Computed values

DFT-PBEsol gives Mg3CdO4 (P-6m2) a C33 of 210.4 GPa, a C44 of 72.85 GPa, a ν_H of 0.350, a v_L (polycrystal) of 6.567 km/s, a speed of sound (shear waves, polycrystal) of 3.152 km/s and a θ_D from elastic constants of 455.7 K.
r²SCAN+D3(BJ) predicts that trigonal HfZrSe2Te2 (P-3m1) ((0001)-plane biaxial strain: +1%) has an atomic volume of 28.3 Å³/atom.
DFT-HSE06 predicts that tetragonal WCu2Ag (P4/mmm) has a density of electronic states g(E) within roughly 0.2 eV on either side of the Fermi level of 0.316 states/eV per atom, an average v_F of 6.370 10⁵ m/s, a VRH shear modulus G of 52.27 GPa, an E_Hill of 141.0 GPa, a C11 of 310.2 GPa and a C12 of 85.86 GPa.
DFT-PBEsol gives orthorhombic ZrMo3B4 (Pmm2) (remark: without LO-TO splitting) a top zone-centre optical mode of 736 cm⁻¹.
DFT-HSE06 gives hexagonal sodium peroxide (P63/mmc) (remark: doubtful: it includes the strain energy of another functional's geometry) a formation energy from the elements of -1.08 eV/atom. In the lab, Na2O2 (P-62m) shows a formation enthalpy of -510.9 kJ/mol (298 K).
revTPSS gives orthorhombic CaAlSi (Cmcm) (remark: doubtful: it includes the strain energy of another functional's geometry) a formation energy from the elements of -0.38 eV/atom.
DFT-HSE06 gives orthorhombic Nb2TaMo3 (Cmm2) (remark: doubtful: it includes the strain energy of another functional's geometry) a formation energy from the elements of -0.04 eV/atom.
DFT-PBEsol gives beta-magnesium pyrovanadate a total (electronic + ionic) dielectric constant of 12.6. In experiments on it, the static permittivity is 10.5 (polycrystal, microwave dielectric measurement).
DFT-r2SCAN predicts that InGa2Bi3 (I-4m2) has a formation energy from the elements of -0.03 eV/atom.
DFT (LDA) gives half-Heusler CoNbSb (F-43m) a density of electronic states g(E) within roughly 0.2 eV on either side of the Fermi level of 1.471 states/eV per atom and an average v_F of 2.181 10⁵ m/s.
DFT-HSE06 predicts that tetragonal Al2SiS (I-42d) (+2% axial strain in the [100] direction) has a theoretical direct band gap of 2.117 eV.
MACE-MPA-0 (machine-learned potential) gives Al4NPAs2 (Pm) an atomic volume of 18.9 Å³/atom.
PET-OMat-S (machine-learned potential) gives rhombohedral BiFeB2O6 (R-3) (remark: not the ground state) an atomic volume of 11.1 Å³/atom.
DFT-PBEsol gives thortveitite (scandium disilicate) (C2/m) (+0.5% axial strain in the [001] direction) a strain energy E_s of 0.149 meV/atom and a uniaxial stress σ (positive in tension) of 0.838 GPa.
vdW-DF3-opt1 predicts that trigonal BaMg2PAs (P3m1) has an atomic volume of 25.6 Å³/atom.
DFT-r2SCAN predicts that tetragonal YLuVAsO8 (I-4m2) has an electron band mass of 2.16 mₑ.
DFT-r2SCAN predicts that cubic Rh3In (Pm-3m) (remark: without LO-TO splitting) has a top zone-centre optical mode of 218 cm⁻¹.
DFT-PBEsol predicts that Sc5GaN6 (P2/m) has an atomic volume of 10.9 Å³/atom.
optB88-vdW predicts that triclinic Zn2GeSiSb3As (P1) (remark: doubtful: it includes the strain energy of another functional's geometry) has a formation energy from the elements of -0.01 eV/atom.
DFT (LDA) gives tetragonal oxygen (P42/mnm) (remark: without LO-TO splitting) a top zone-centre optical mode of 1585 cm⁻¹.
DFT-HSE06 predicts that GaAl3N4 (R3m) (at 12 GPa) has a theoretical E_gap of 4.18 eV. When Al0.75Ga0.25N (alloy, wurtzite, P63mc) is measured, the band gap is 5.25 eV (film, 300 K, deep-UV photoluminescence).
WC predicts that SrAuGe3 (I4mm) (remark: without LO-TO splitting) has a top zone-centre optical mode of 211 cm⁻¹.
DFT-HSE06 gives rhombohedral In6NP4As (R3) ((0001)-plane biaxial strain: +2%) a theoretical direct band gap of 0.344 eV.
DFT-HSE06 predicts that NaNO2 (Imm2) has a theoretical E_gap of 4.52 eV. As measured, it has an optical gap of 3.14 eV (293 K).
r²SCAN+SOC gives tetragonal Ta4MoPd (P4/mmm) (remark: doubtful: it includes the strain energy of another functional's geometry) a formation energy from the elements of -0.14 eV/atom.
DFT-PBEsol gives orthorhombic Ag2PbS3 (Cmc21) (using the Ag2GeS3 cell parameters) a mean NN distance of 2.666 angstrom and an avg. NN distance at the Pb site (4 neighbors) of 2.892 angstrom.
PET-OMat-S (machine-learned potential) predicts that rhombohedral B6AlP5As2 (R3m) has an atomic volume of 13.3 Å³/atom.
r²SCAN+D3(BJ) gives rhombohedral Ga3AlP3Sb (R3m) an electron band mass of 0.18 mₑ.
DFT-r2SCAN predicts that orthorhombic ordered In0.5Ga0.5Sb (Pmc21) has a formation energy from the elements of -0.21 eV/atom.
DFT-PBEsol gives rhombohedral CaCdC2N4 (R-3m) (SL with (m, n) = (1, 1)) a total (electronic + ionic) dielectric constant of 9.8.
PET-MAD-S 1.6+D3(BJ) (machine-learned potential) gives rhombohedral Al5N2P3 (R3m) a C44 of 56.29 GPa, a ν_H of 0.270, an estimated Vickers hardness (empirical correlation) of 9.115 GPa, a v_L (polycrystal) of 8.458 km/s, a speed of sound (shear waves, polycrystal) of 4.745 km/s and a θ_D from elastic constants of 625.9 K.
DFT-HSE06 gives trigonal NbV2SiC4 (P3m1) an atomic volume of 11.6 Å³/atom.